Simulation summary

According to r2SCAN meta-GGA, Ga8N4As3Sb (P3m1) has a cell volume per atom of 17 Å³ per atom. According to GGA-PBEsol, Nb5 W2 (R-3m, rhombohedral) has a cell volume per atom of 17 Å³ per atom. At the r2SCAN meta-GGA level, Pd5 Rh4 (I4/mmm, tetragonal) shows a cell volume per atom of 14 Å³ per atom. At the PET-OMAD-S+D3(BJ) (machine-learned potential) level, AgAuCl4 (C2/m) shows a cell volume per atom of 24 Å³ per atom. As measured, AgAuCl4 (C2/c) has a volume of 24.88 Å³/atom (diffraction).